Computed values

r2SCAN predicts that wurtsalt ZnZrN2 has a mean atomic volume of 12.3 Å³ per atom.

HSE06 gives Cr6S in No. 162 a mean atomic volume of 11.8 Å³ per atom.

MS1 gives SrMgZnN2 in I4mm a mean atomic volume of 16.4 Å³ per atom.

AM05 predicts that TaRu5 in No. 189 has a mean atomic volume of 14.0 Å³ per atom.

r2SCAN gives V3RuN in No. 221 a mean atomic volume of 11.8 Å³ per atom.

HSEsol gives HfNb4 in No. 12 a mean atomic volume of 18.3 Å³ per atom.

HSE06 gives TaPd2 in No. 12 a mean atomic volume of 15.5 Å³ per atom. Experiment gives TaPd2 (Immm) a volume of 15.36 Å³/atom (diffraction).

r²SCAN+D3(BJ) predicts that CuC2NH2Br in P-1 has a mean atomic volume of 13.3 Å³ per atom. As measured, it has a volume of 13.89 Å³/atom (120 K, diffraction).

r2SCAN gives Hf3IrAl3Si2 in P-62m a mean atomic volume of 16.4 Å³ per atom.

PET-MAD-S 1.6 (machine-learned potential) gives BaHAt in No. 129 a mean atomic volume of 31.6 Å³ per atom.

r2SCAN gives Ge5SSe2Te2 in R3m a mean atomic volume of 24.9 Å³ per atom.

r²SCAN+SOC gives AlGa3N2PAs in No. 8 a mean atomic volume of 15.7 Å³ per atom.

HSE06 gives Rh5Al in No. 123 a mean atomic volume of 13.4 Å³ per atom.

PBEsol predicts that MgHfZnGa in No. 47 has a mean atomic volume of 17.1 Å³ per atom.

MACE-MPA-0 (machine-learned potential) gives LaPtGe3 in No. 107 (uniaxial strain ε = +1.5% along [001]) a mean atomic volume of 20.8 Å³ per atom.

PBEsol predicts that ordered Hg0.5Zn0.5BeSSe in No. 35 has a mean atomic volume of 19.3 Å³ per atom.